| Crystal | Space group | Case | experiment | Theory | Remark | Energy of formation [eV per atom] |
|---|---|---|---|---|---|---|
| Ta$_{2}$NbN$_{3}$ | P6$_{3}$/mmc, hexagonal | - | - | PW91 | doubtful: it includes the strain energy of another functional's geometry | -1.00 |
| NaLiO2 | P63/mmc | - | - | SevenNet-l3i5 (machine-learned potential) | - | -1.08 |
| GeSi$_{2}$N$_{4}$ | P2$_{1}$/m, monoclinic | - | - | DFT (PBE) | doubtful: it includes the strain energy of another functional's geometry | -0.71 |
| YAu$_{2}$Cd | Fm$\bar{3}$m, cubic | - | - | WC | doubtful: it includes the strain energy of another functional's geometry | -0.70 |
| Ti3C2 MXene | P63/mmc | - | - | DFT (r2SCAN) | - | -0.87 |
| W$_{2}$Re$_{2}$SeTe$_{7}$ | P3m1, trigonal | - | - | r2SCAN+rVV10 | - | 0.02 |
| Zn$_{5}$STe$_{4}$ | R3m, rhombohedral | - | - | DFT (PBEsol) | - | -0.34 |
| AgCuGa | I4mm, tetragonal | - | - | MS2 | doubtful: it includes the strain energy of another functional's geometry | -0.05 |
| Ta$_{4}$CN | P$\bar{3}$, trigonal | - | - | DFT (PBE) | doubtful: it includes the strain energy of another functional's geometry | -0.85 |
| Sc3Mn2FeO9 | P-1 | - | - | PBE+U | - | -2.86 |
| GeCr$_{2}$O$_{4}$ | Fd$\bar{3}$m, cubic | - | - | DFT (r2SCAN) | not the ground state; doubtful: it includes the strain energy of another functional's geometry | -1.90 |
| LiPd$_{2}$Mg | Fm$\bar{3}$m, cubic | - | - | DFT (PBE) | - | -0.61 |
| Na$_{3}$Ba$_{2}$VO$_{6}$ | Fddd, orthorhombic | - | - | PBE+U | - | -2.34 |
| WAu | Pm$\bar{3}$m, cubic | - | - | MACE-MPA-0 (machine-learned potential) | - | 0.79 |
| Sc$_{3}$In$_{2}$N$_{5}$ | C2/m, monoclinic | - | - | DFT (PBEsol) | - | -1.16 |
| LiPdGaF$_{6}$ | P$\bar{3}$1c, trigonal | - | - | DFT (r2SCAN) | - | -2.37 |
| Fe2P | Pnma | - | Fe2P (P-62m): formation enthalpy -160.2 kJ/mol (298 K) | PET-OMat-S (machine-learned potential) | - | -0.50 |
| MgZnO2 | P3m1 | P3m1 order with 33% unlike pairs | - | SevenNet-l3i5+D3(BJ) (machine-learned potential) | - | -2.08 |
| TaNbSi$_{2}$ | R$\bar{3}$m, rhombohedral | - | - | DFT (PBEsol) | - | -0.17 |
| WMoS$_{4}$ | - | 2D slab | - | MACE-MPA-0+D3(BJ) (machine-learned potential) | - | -0.88 |
| SnGe$_{15}$ | P3m1, trigonal | - | - | DFT (PBEsol) | - | 0.02 |
| Ni$_{2}$OSCl$_{2}$ | Pmm2, orthorhombic | - | - | rev-vdW-DF2 | - | -0.61 |
| Ba$_{2}$VRuO$_{6}$ | Fmmm, orthorhombic | - | - | PBE+U | - | -2.54 |
| MgPt | R$\bar{3}$m, rhombohedral | - | MgPt (P213): formation enthalpy -157 kJ/mol (give or take 0.022, at 298 K, by solution calorimetry) | DFT (r2SCAN) | - | -0.61 |
| Y$_{4}$HfZrO$_{10}$ | Amm2, orthorhombic | - | - | DFT (PBE) | - | -3.58 |
| thiospinel CuTi$_{2}$S$_{4}$ | Fd$\bar{3}$m, cubic | - | - | PET-OMat-S (machine-learned potential) | - | -1.16 |
| Mg$_{2}$CdZnS$_{4}$ | P3m1, trigonal | - | - | PET-OMAD-S+D3(BJ) (machine-learned potential) | - | -1.12 |
| Ta3VTe8 | P3m1 | - | - | DFT (PBEsol) | doubtful: it includes the strain energy of another functional's geometry | -0.31 |
| In$_{3}$Ga$_{2}$N$_{5}$ | R3m, rhombohedral | - | - | r2SCAN+SOC | doubtful: it includes the strain energy of another functional's geometry | -0.22 |
| Ta$_{3}$PtSi$_{4}$ | Pm, monoclinic | - | - | DFT-LDA | doubtful: it includes the strain energy of another functional's geometry | -0.36 |
| MgGeO2 | Pm | - | - | DFT-LDA | doubtful: it includes the strain energy of another functional's geometry | -1.83 |
| WGe$_{2}$ | P6$_{2}$22, hexagonal | - | - | DFT (r2SCAN) | - | 0.22 |